Calculated properties

Formula & Symmetry & Case & measured & Functional & Remark & Result \\
\hline
cubic Ca3GeO & Pm-3m, no. 221 & at the lattice parameters of Ca3PbO & - & DFT (PBEsol) & without LO-TO splitting & ω_max(Γ) 286 cm^-1 \\
4H-germanium & P63/mmc, no. 194 & - & Ge (Fd-3m): volume = 22.63 Å³/atom (diffraction) & DFT (PBEsol) & - & V/N 23 Å³ per atom \\